* hexagonal Nb3Cs2Sb3 (P-6m2): r2SCAN+rVV10 (remark: the magnetic order is undecided) largest atomic magnetic moment 0.30 μB, volume magnetization μ0M 0.00 T, magnitude of the spin polarisation P at the Fermi energy 0.00 %, FM stabilisation energy against the most favourable competing order -1 meV per magnetic atom
* tetragonal Al23Mo5Ti4 (P4/mmm): r2SCAN (remark: the magnetic order is undecided) largest atomic magnetic moment 0.51 μB, volume magnetization μ0M 0.00 T, magnitude of the spin polarisation P at the Fermi energy 0.00 %, FM stabilisation energy against the most favourable competing order -2 meV per magnetic atom
* C16 FeZr2: r2SCAN largest atomic magnetic moment 2.27 μB, volume magnetization μ0M 0.32 T, magnitude of the spin polarisation P at the Fermi energy 28 %, FM stabilisation energy against the most favourable competing order 16 meV per magnetic atom
* orthorhombic Cu7V10Mg (Amm2): r2SCAN largest atomic magnetic moment 0.46 μB, volume magnetization μ0M 0.00 T, magnitude of the spin polarisation P at the Fermi energy 1 %
* monoclinic Al16Gd12La4O47 (Pm): r2SCAN (remark: the magnetic order is undecided) largest atomic magnetic moment 6.87 μB
* MgIr3O6 (P21): r2SCAN largest atomic magnetic moment 0.24 μB, volume magnetization μ0M 0.00 T, FM stabilisation energy against the most favourable competing order -5 meV per magnetic atom
* Cu16Al16Si4O41 (Cm): r2SCAN+U+rVV10 (remark: the magnetic order is undecided) largest atomic magnetic moment 0.80 μB, volume magnetization μ0M 0.03 T, magnitude of the spin polarisation P at the Fermi energy 100 %, FM stabilisation energy against the most favourable competing order 0.0 meV per magnetic atom
* triclinic Sn15TcGe31Si16O (P1): HSEsol (remark: the magnetic order is undecided) largest atomic magnetic moment 2.24 μB, volume magnetization μ0M 0.02 T
* monoclinic GdLiGe28Te6Se24 (Pm): r2SCAN (remark: the magnetic order is undecided) largest atomic magnetic moment 7.00 μB, volume magnetization μ0M 0.05 T, FM stabilisation energy against the most favourable competing order 0.0 meV per magnetic atom
* orthorhombic NbRuNa2O6 (Imma): r2SCAN largest atomic magnetic moment 1.50 μB, volume magnetization μ0M 0.00 T, FM stabilisation energy against the most favourable competing order -33 meV per magnetic atom
* NaZrSb (P4/nmm): r2SCAN (remark: the magnetic order is undecided) largest atomic magnetic moment 0.16 μB, volume magnetization μ0M 0.05 T, magnitude of the spin polarisation P at the Fermi energy 7 %
* hexagonal chromium diboride (P6_3/mmc): r2SCAN (remark: the magnetic order is undecided) largest atomic magnetic moment 0.27 μB, volume magnetization μ0M 0.00 T, magnitude of the spin polarisation P at the Fermi energy 0.00 %, FM stabilisation energy against the most favourable competing order -3 meV per magnetic atom [measured: CrB2 (hexagonal C32 (AlB2-type), P6/mmm): ordered moment 0.5 μB (single crystal, for Cr, neutron scattering)]
* triclinic V3NiMg4P16O48 (P-1): r2SCAN+U (remark: the magnetic order is undecided) largest atomic magnetic moment 2.25 μB, volume magnetization μ0M 0.07 T, FM stabilisation energy against the most favourable competing order -1 meV per magnetic atom
* monoclinic HfCoAc2O6 (P2_1/c): r2SCAN+U largest atomic magnetic moment 2.63 μB, volume magnetization μ0M 0.00 T, FM stabilisation energy against the most favourable competing order -3 meV per magnetic atom
* rhombohedral Hg7TcGeAs6P6 (R3): r2SCAN+rVV10 (remark: the magnetic order is undecided) largest atomic magnetic moment 2.04 μB, volume magnetization μ0M 0.07 T, magnitude of the spin polarisation P at the Fermi energy 70 %, FM stabilisation energy against the most favourable competing order 6 meV per magnetic atom
* rhombohedral nickel(II) stannate (R3c): HSE06 largest atomic magnetic moment 1.70 μB, volume magnetization μ0M 0.00 T, FM stabilisation energy against the most favourable competing order -15 meV per magnetic atom
* tetragonal GaZr2Sc (P4/mmm): r2SCAN (remark: the magnetic order is undecided) largest atomic magnetic moment 0.25 μB, volume magnetization μ0M 0.00 T, magnitude of the spin polarisation P at the Fermi energy 0.00 %, FM stabilisation energy against the most favourable competing order -2 meV per magnetic atom
* monoclinic ZnNi15La47C (Cm): r2SCAN (remark: the magnetic order is undecided) largest atomic magnetic moment 0.08 μB, volume magnetization μ0M 0.03 T, magnitude of the spin polarisation P at the Fermi energy 5 %
* trigonal Co10Fe2NaCs2As36 (P-3): r2SCAN (remark: the magnetic order is undecided) largest atomic magnetic moment 0.10 μB, volume magnetization μ0M 0.01 T, magnitude of the spin polarisation P at the Fermi energy 58 %, FM stabilisation energy against the most favourable competing order 1 meV per magnetic atom
* orthorhombic TiFeNaO4 (Pmc2_1): r2SCAN+U largest atomic magnetic moment 4.00 μB, volume magnetization μ0M 0.00 T, FM stabilisation energy against the most favourable competing order -5 meV per magnetic atom
* Nb2MnAl3 (P63/mmc): r2SCAN largest atomic magnetic moment 3.18 μB, volume magnetization μ0M 0.00 T, magnitude of the spin polarisation P at the Fermi energy 0.00 %, FM stabilisation energy against the most favourable competing order -131 meV per magnetic atom
* rhombohedral ReSm6O12 (R-3): r2SCAN (remark: 4f moments left out; the magnetic order is undecided) largest atomic magnetic moment 0.46 μB, volume magnetization μ0M 0.04 T, FM stabilisation energy against the most favourable competing order 0.0 meV per magnetic atom
* rhombohedral Y2Fe17 (R-3m): r2SCAN largest atomic magnetic moment 2.91 μB, volume magnetization μ0M 1.92 T, magnitude of the spin polarisation P at the Fermi energy 47 %, FM stabilisation energy against the most favourable competing order 189 meV per magnetic atom [measured: ordered moment 1.88 μB (for Fe, 10 K, neutron powder diffraction), saturation moment per atom 1.737 μB (10 K, neutron powder diffraction)]
* monoclinic In2Ag3Mn (Pm): r2SCAN largest atomic magnetic moment 4.25 μB, volume magnetization μ0M 0.00 T, magnitude of the spin polarisation P at the Fermi energy 0.00 %, FM stabilisation energy against the most favourable competing order -9 meV per magnetic atom